Computed values

formula & symmetry & case & method & remark & result & experiment \\
\hline
Hf$_2$CN & R$\bar{3}$m, rhombohedral & - & PBEsol & - & DOS within ~0.2 eV of E$_F$ 0.220 states/eV per atom; mean Fermi speed 9.236 10⁵ m/s & - \\
δ-HAlO$_2$ & Pnnm, orthorhombic & - & PBEsol & - & lowest optical phonon frequency at Γ (imaginary shown as negative) -267.0 cm^-1; average electronic part of the relative permittivity 3.260 & - \\
CSi$_5$ & Cmc2$_1$, orthorhombic & - & PBE & - & computed E$_{gap}$ 0.00 eV & - \\
GaMgInO$_4$ & R3m, rhombohedral & - & PBEsol & - & average electron effective mass 0.24 m0 & - \\
lithium iodide & Fm$\bar{3}$m, cubic & at 3 GPa & PBE & - & computed min. direct gap 4.758 eV & LiI (Fm-3m) at ambient pressure: band gap 5.9 eV \\
CaCd2As2 & P-3m1 & - & GLLB-SC & - & computed min. direct gap 0.842 eV & - \\
alpha-germanium(IV) nitride & - & at 4 GPa & PBEsol & - & lattice constant a 8.169 Å; cell parameter along the c axis 5.909 Å; density ρ 5.329 g/cc; mean NN distance 1.824 Å; shortest N–neighbor distance in the first coordination shell 1.817 Å; distance from N to its farthest first-shell neighbor 1.840 Å & Ge3N4 (α, P31c) at ambient pressure: a = 8.202, c = 5.941 Å, density 5.25 g/cm³ \\
Mn$_2$PI & Cm, monoclinic & - & LDA & - & formation energy -0.17 eV atom⁻¹ & - \\
BaSrNb2O6 & P4/mmm & +3% biaxial strain in the (100) plane & SevenNet-l3i5 (machine-learned potential) & - & volume 14.6 Å^3/atom & - \\
lithium nitride & P6/mmm, hexagonal & -1.5% biaxial strain in the (10-10) plane & PBEsol & - & cell parameter along the c axis 3.792 Å; density ρ 1.366 g/cc; mean NN distance 1.977 Å; shortest N–neighbor distance in the first coordination shell 1.896 Å; distance from N to its farthest first-shell neighbor 2.101 Å; strain perpendicular to the (10$\bar{1}$0) plane 0.472 % & unstrained Li3N (P6/mmm): a = 3.648, c = 3.875 Å (293 K, powder X-ray diffraction), density 1.3 g/cm³ \\
GaSc$_2$Al$_3$N$_6$ & Amm2, orthorhombic & - & PBEsol & - & formation energy -1.32 eV atom⁻¹ & - \\
YScGaN$_3$ & P3m1, trigonal & - & LDA & - & average electron effective mass 0.36 m0 & - \\
RuNi$_2$Ga & Fm$\bar{3}$m, cubic & - & LAK & - & magnetic moment per atom 0.68 Bohr magnetons per atom & - \\
WMoTe4 & P-6m2 & - & rev-vdW-DF2 & without LO-TO splitting & highest Γ-point phonon frequency 283 cm^-1 & - \\
PbCdSeTe & P3m1 & - & PET-OMAD-S (machine-learned potential) & - & volume 35.4 Å^3/atom & - \\
NaBaNbBiO$_6$ & F$\bar{4}$3m, cubic & - & r²SCAN & - & volume 14.7 Å^3/atom & - \\
2H-tin(IV) sulfide & - & -1% uniaxial strain along [11-20] & HSE06@PBE & - & computed E$_{gap}$ 2.05 eV & unstrained SnS2 (hexagonal, P-3m1): band gap 2.3 eV \\
MgZn$_2$SeTe$_2$ & Imm2, orthorhombic & -2.4% biaxial strain in the (001) plane & PBEsol & - & ΔE vs. the undeformed cell 6.215 meV atom⁻¹; average in-plane stress (tensile positive) -1.518 GPa & - \\
MnNiP$_2$ & P$\bar{3}$m1, trigonal & - & PBEsol & - & density ρ 5.991 g/cc; mean NN distance 2.290 Å; lattice constant a 3.301 Å; cell parameter along the c axis 5.156 Å; ⟨d$_{NN}$⟩ (Mn site, 6-fold coordination) 2.324 Å & - \\
lithium tantalate & P4/mbm, tetragonal & - & SevenNet-l3i5 (machine-learned potential) & - & bulk elastic modulus 148 GPa & LiTaO3 (R3c): bulk modulus 125.9 GPa (single crystal, 298 K, constant E, Reuss value from measured single-crystal elastic constants) \\
tungsten disulphide & P6$_3$/mmc, hexagonal & +2% biaxial strain in the (0001) plane, other dimensions held & PBE+D3(BJ) & - & lowest optical phonon frequency at Γ (imaginary shown as negative) 27.55 cm^-1; average electronic part of the relative permittivity 11.73; zero-frequency electronic refractive index (directional average) 3.425 & unstrained WS2 (3R, R3m): electronic permittivity 19 (in the basal plane, 298 K, derived from reflectance at 0.83 um); unstrained WS2 (P63/mmc): refractive index 3.75 (at 1550 nm, in the basal plane, spectroscopic ellipsometry) \\
rock-salt potassium chloride & Fm$\bar{3}$m, cubic & - & GW (G0W0@PBE) & - & computed E$_{gap}$ 8.11 eV & band gap 8.68 eV (from Wannier series limit, n=1 and 2 lines, optical exciton series) \\
SrGa$_2$P$_2$ & P6$_3$/mmc, hexagonal & - & r²SCAN & - & isotropic shear modulus μ (Hill approximation) 53.48 GPa; VRH-averaged elastic modulus E 127.3 GPa; stiffness matrix element C11 142.2 GPa; stiffness matrix element C12 31.56 GPa; stiffness matrix element C13 32.61 GPa & - \\
YBiV$_2$O$_8$ & I$\bar{4}$m2, tetragonal & - & r²SCAN & - & maximum site-projected spin moment 0.000 μ_B & - \\